First-principles data

Compound; Symmetry; Case; Functional; Mean atomic volume [Å3/atom]; measured
hexagonal-diamond Ge; P6_3/mmc; (0001) biaxial strain, ε = -1%; Tersoff (force field); 22; unstrained Ge (Fd-3m): volume 22.63 Å³/atom (diffraction)
alpha-Ti; -; -; EAM (force field); 18; volume 17.64 Å³/atom (diffraction)
GaInO3; R3c; -; MACE-MPA-0 (machine-learned potential); 11; GaInO3 (P63/mmc): volume 11.42 Å³/atom (diffraction)
Al2SrTe4; I422; -; PBEsol; 32; -
PbSiGe2; P3m1; -0.75% strain applied along the [11-20] axis; SevenNet-l3i5 (machine-learned potential); 28; -
In6Ga2Te7S; Amm2; at 3 GPa; PET-OMat-S (machine-learned potential); 28; -
Cd4S3Se; P3m1; -; r2SCAN; 26; -
TiZr2Se6; P-3m1; -; MACE-MPA-0 (machine-learned potential); 22; -
TaWGe2Si2; C2/m; +3% biaxial strain in the (010) plane; PBEsol; 15; -
ZnLiNaO2; I4mm; at p = 7.5 GPa; SevenNet-l3i5 (machine-learned potential); 12; -
In4BAl3N8; Cm; -; PBE; 13; -
t-ZrO2; -; -; PBE; 12; volume 11.13 Å³/atom (diffraction)